DFT results

## beta-Ca<sub>3</sub>N<sub>2</sub>
r2SCAN results
formation energy from the elements: -0.94 eV/atom
experiment: Ca3N2 (Ia-3): formation enthalpy = -431 kJ/mol, or -0.893 eV/atom (298 K, Barin thermochemical tables)

## Cs1 Ra1 Sb1 in Pnma
r2SCAN+rVV10 results
formation energy from the elements: -0.94 eV/atom

## F4 S3 Sb2 Si1 in C2
r2SCAN+rVV10 results
formation energy from the elements: -1.80 eV/atom

## La2C3 in I4/mmm
r2SCAN+rVV10 results
formation energy from the elements: -0.27 eV/atom